{"compound": "CrFeNiCu", "space_group": "P4mm", "method": "r2SCAN", "remark": "doubtful: it includes the strain energy of another functional's geometry", "E_f [eV atom⁻¹]": 0.21}
{"compound": "Gd3ZnAlS7", "space_group": "P63", "method": "PBE+U", "maximum atom-resolved spin moment [μB]": 6.860}
{"compound": "hexagonal MnFeP", "space_group": "P-62m", "method": "PET-OMat-S (machine-learned potential)", "shear modulus (VRH average) [GPa]": 100.1, "isotropic Young's modulus in the Voigt–Reuss–Hill (VRH) scheme [GPa]": 253.5, "elastic constant C11 [GPa]": 298.9, "elastic constant C12 [GPa]": 91.54, "elastic constant C13 [GPa]": 137.4, "elastic constant C33 [GPa]": 299.6}
{"compound": "ordered Ga0.8Al0.2As", "space_group": "I-4", "method": "PET-OMat-S (machine-learned potential)", "shear modulus (VRH average) [GPa]": 39.13, "isotropic Young's modulus in the Voigt–Reuss–Hill (VRH) scheme [GPa]": 96.64, "Poisson's ratio (Voigt–Reuss–Hill average)": 0.235, "calculated Vickers hardness (empirical relation) [GPa]": 5.908, "polycrystalline longitudinal elastic wave velocity v_l [km/s]": 4.874, "aggregate shear-wave velocity V_S [km/s]": 2.869}
{"compound": "ScGaN2", "space_group": "Cm", "system": "-0.75% biaxial strain in the (001) plane", "method": "PET-OMat-S (machine-learned potential)", "energy relative to the unstrained structure [meV per atom]": 0.929, "⟨σ_∥⟩ (tension positive) [GPa]": -1.482}
{"compound": "h-BN", "space_group": "P63/mmc", "system": "+1.6% uniaxial strain along [11-20]", "method": "GFN1-xTB (tight binding)", "energy relative to the unstrained structure [meV per atom]": 5.527, "uniaxial stress (tension positive) [GPa]": 11.95}
{"compound": "Hf2ZrGeO8", "space_group": "Pmm2", "method": "MACE-MPA-0 (machine-learned potential)", "atomic volume [Å³/atom]": 11.2}
{"compound": "TlSnF3", "space_group": "Pm-3m", "method": "PBE", "remark": "without LO-TO splitting", "highest Γ-point phonon frequency [cm⁻¹]": 103}
{"compound": "YScInN3", "space_group": "Imm2", "method": "HSE06", "calculated bandgap energy [eV]": 2.27}
{"compound": "ordered Sn0.5Si0.5O2", "space_group": "P21", "method": "MACE-MPA-0 (machine-learned potential)", "atomic volume [Å³/atom]": 18.4}
{"compound": "ordered InSe0.75S0.25", "system": "sheet", "method": "GLLB-SC", "calculated bandgap energy [eV]": 2.75}
{"compound": "SmS", "space_group": "Fm-3m", "method": "HSE03", "net magnetic moment μ [μB/atom]": 2.99}
{"compound": "Pb4Sn3Te7", "space_group": "C2/m", "system": "+2% uniaxial strain along [100]", "method": "HSE06@PBE", "calculated bandgap energy [eV]": 0.59}
{"compound": "Mo6PtAl", "space_group": "P-4m2", "system": "-1.5% uniaxial strain along [100]", "method": "PBEsol", "c [angstrom]": 9.943, "mass per unit volume [g/cm3]": 11.05, "mean distance to the closest neighbouring atom [angstrom]": 2.513, "shortest Pt nearest-neighbour distance [angstrom]": 2.736, "maximum distance from Pt to its first-shell neighbors [angstrom]": 2.790, "⟨ε_⊥⟩ [%]": 0.359}
{"compound": "BaMg4Si3", "space_group": "P4/mmm", "method": "PET-MAD-S 1.6 (machine-learned potential)", "E_f [eV atom⁻¹]": -0.35}
{"compound": "V3W4N7", "space_group": "P3m1", "system": "-1.6% uniaxial strain along [0001]", "method": "PET-OMat-S (machine-learned potential)", "atomic volume [Å³/atom]": 9.6}
{"compound": "BaBi2Te4", "system": "sheet", "method": "r2SCAN", "valence band maximum below the vacuum level [eV]": 5.97}
{"compound": "InGa2N3", "space_group": "P3m1", "method": "GW (G0W0 from PBE)", "calculated direct band gap [eV]": 1.226}
{"compound": "GeBi4Te7", "space_group": "P-3m1", "system": "at 2 GPa", "method": "LDA", "orientationally averaged effective hole mass (harmonic average) [mₑ]": 0.048}
{"compound": "NbWMo2S8", "space_group": "P3m1", "method": "PBE+D3(BJ)", "E_f [eV atom⁻¹]": -1.02}
{"compound": "MgCd2TeO6", "space_group": "Fm-3m", "method": "r2SCAN", "E_f [eV atom⁻¹]": -1.43}
{"compound": "Fe2S3", "space_group": "R-3c", "method": "revTPSS", "remark": "doubtful", "density of electronic states g(E) within roughly 0.2 eV on either side of the Fermi level [states/eV per atom]": 0.310}
{"compound": "B-Nb2O5", "system": "-1% uniaxial strain along [010]", "method": "CHGNet 0.3.0 (machine-learned potential)", "energy relative to the unstrained structure [meV per atom]": 0.398, "uniaxial stress (tension positive) [GPa]": -0.958}
{"compound": "KH", "space_group": "Fm-3m", "method": "PBE+D3", "atomic volume [Å³/atom]": 22.4, "experiment": "volume 23.15 Å³/atom (diffraction)"}
{"compound": "CdI2", "system": "sheet", "method": "PBEsol+D3", "valence band maximum below the vacuum level [eV]": 6.19}
{"compound": "MgZnGe2O6", "space_group": "R3", "system": "-2.4% uniaxial strain along [11-20]", "method": "rigid-ion Morse (force field)", "energy relative to the unstrained structure [meV per atom]": 5.416, "uniaxial stress (tension positive) [GPa]": -7.345}
{"compound": "CaCu5", "space_group": "P6/mmm", "method": "LDA", "atomic volume [Å³/atom]": 13.9}
{"compound": "WMo3", "space_group": "P-1", "method": "PBEsol", "atomic volume [Å³/atom]": 15.4}
{"compound": "Hf3ReS4Se4", "space_group": "P3m1", "system": "at 4 GPa", "method": "optB88-vdW", "density of electronic states g(E) within roughly 0.4 eV on either side of the Fermi level [states/eV per atom]": 0.337, "maximum atom-resolved spin moment [μB]": 0.001}
{"compound": "Co2NiPt", "space_group": "I4/mmm", "method": "EAM (force field)", "shear modulus (VRH average) [GPa]": 57.85, "isotropic Young's modulus in the Voigt–Reuss–Hill (VRH) scheme [GPa]": 158.0, "elastic constant C11 [GPa]": 232.3, "elastic constant C12 [GPa]": 174.4, "elastic constant C13 [GPa]": 177.4, "elastic constant C33 [GPa]": 241.9}
{"compound": "defect chalcopyrite CdGa2S4", "method": "PBE+D3(BJ)", "calculated bandgap energy [eV]": 2.06, "experiment": "band gap 3.44 eV (298 K, direct; nature of gap disputed, absorption)"}
{"compound": "YGa3", "space_group": "Pm-3m", "method": "SCAN", "E_f [eV atom⁻¹]": -0.61}